| Crystal | Symmetry | Case | Functional | Remark | Result | lab value |
|---|---|---|---|---|---|---|
| CuPt-ordered Ga2PAs | R3m | +1.5% biaxial strain in the (0001) plane | PBE | without LO-TO splitting | ω_max(Γ) 334 cm^-1 | - |
| L12 NbZn3 | - | - | MACE-MPA-0 (machine-learned potential) | - | isotropic shear modulus μ (Hill approximation) 88.21 GPa; E_Hill 225.3 GPa; elastic stiffness c11 245.8 GPa; elastic stiffness c12 129.6 GPa; elastic stiffness c44 116.7 GPa; νH 0.277 | - |
| AlGaSe3 | C2/m | - | PBEsol | doubtful | density of states within about 0.2 eV of the Fermi energy 0.054 states/eV per atom | - |
| cubic dipotassium hexabromorhenate | - | - | r2SCAN | not the ground state | length of lattice vector a 10.45 Å; crystal density 4.327 g/cm3; average nearest-neighbor distance ⟨dNN⟩ 2.781 Å; minimum first-shell distance around Br 2.520 Å; longest center-to-vertex distance in the Br coordination polyhedron 2.520 Å | a = 10.44 Å (K2PtCl6 type), density = 4.4 g/cm³ (J1_1 type, X-ray density) |
| MnP-type tungsten monophosphide | - | [100] axis strained uniaxially by -0.5% | PBE | - | volume per atom 14.7 A^3/atom | unstrained WP (Pnma): volume = 14.39 Å³/atom (diffraction) |
| Cu2GeO4 | I-42m | using the Cu2SiO4 cell parameters | PBEsol+U | - | density of states within about 0.2 eV of the Fermi energy 0.534 states/eV per atom | - |
| CaCo6Ge3Si3 | P-6m2 | pressure: 3 GPa | MACE-MPA-0 (machine-learned potential) | - | volume per atom 12.7 A^3/atom | - |
| SnGe3Si12 | Cm | +2.4% biaxial strain in the (100) plane, other dimensions held | PBEsol | doubtful | energy difference ΔE with respect to the unstrained lattice 14.69 meV/atom | - |
| TaW2MoS8 (tantalum tungsten molybdenum sulfide) | Pmm2 | - | r2SCAN+D3(BJ) | - | length of lattice vector a 3.211 Å; cell length b 12.25 Å; lattice parameter c 5.568 Å; crystal density 6.831 g/cm3; average nearest-neighbor distance ⟨dNN⟩ 2.410 Å; minimum first-shell distance around Ta 2.432 Å | - |
| Sb2SeTe2 | - | ultrathin sheet, biaxially strained in plane by +0.75% | LDA | - | CBM effective mass 0.10 m_e | - |
| PdPb2 | I4/mcm | at 2 GPa | WC | - | density of states within about 0.2 eV of the Fermi energy 0.478 states/eV per atom | - |
| RbLuSeTe | Pmm2 | - | PET-OMat-S (machine-learned potential) | - | E_form -1.28 eV per atom | - |
| SiGa | F-43m | - | PBE | doubtful: it includes the strain energy of another functional's geometry | energy relative to the I-4m2 phase 42.52 meV/atom | - |
| simple cubic Bi | Pm-3m | - | LDA | - | volume per atom 32.8 A^3/atom | Bi (R-3m): volume = 35.38 Å³/atom (diffraction) |
| Ca3Zr2O7 (calcium zirconium oxide) | I4/mmm | - | PBEsol | - | CBM effective mass 0.53 m_e | - |
| ReSSe | P-6m2 | on the lattice of WSSe | r2SCAN+rVV10 | - | magnetization M 0.20 Bohr magnetons per atom | - |